{"formula": "NiTi2", "sg": "I4/mcm, no. 140", "xc": "r²SCAN", "formation energy [eV per atom]": -0.26, "lab value": "NiTi2 (Fd-3m): formation enthalpy = -75.8 kJ/mol (give or take 0.018, by solution calorimetry)"}
{"formula": "BaCd2Mg7", "sg": "P6/mmm, no. 191", "xc": "r²SCAN", "formation energy [eV per atom]": -0.09}
{"formula": "CoF6FeLi", "sg": "P321, no. 150", "xc": "r2SCAN+U", "formation energy [eV per atom]": -2.68}
{"formula": "BiNa3O4", "sg": "P2/c, no. 13", "xc": "r²SCAN", "formation energy [eV per atom]": -1.53, "lab value": "formation enthalpy = -288 kcal/mol (298 K)"}
{"formula": "PbS", "sg": "R3m, no. 160", "xc": "r²SCAN", "formation energy [eV per atom]": -0.54, "lab value": "PbS (Fm-3m): formation enthalpy = -100.4 kJ/mol, or -0.5203 eV/atom (298 K)"}
{"formula": "FeSb2O6", "sg": "Immm", "xc": "r2SCAN+U", "formation energy [eV per atom]": -1.56}
{"formula": "CsHg2I5", "sg": "R32, no. 155", "xc": "r2SCAN+rVV10", "formation energy [eV per atom]": -0.69}
{"formula": "K2O5Si2", "sg": "Cccm, no. 66", "xc": "r²SCAN", "formation energy [eV per atom]": -2.70, "lab value": "K2O5Si2 (phase not stated): formation enthalpy = -2.889 eV/atom (298 K)"}
{"formula": "Li4Ag2Ga", "sg": "C2", "xc": "r2SCAN+rVV10", "formation energy [eV per atom]": -0.14}
{"formula": "AgLaOS", "sg": "P4/nmm, no. 129", "xc": "GGA-PBE", "formation energy [eV per atom]": -2.00}
{"formula": "Mo2S3", "sg": "P21/m, no. 11", "xc": "r²SCAN", "formation energy [eV per atom]": -0.82, "lab value": "formation enthalpy = -406.7 kJ/mol (monoclinic, 298 K)"}
{"formula": "H4Na2Pd", "sg": "I4/mmm, no. 139", "xc": "r2SCANh", "formation energy [eV per atom]": -0.34}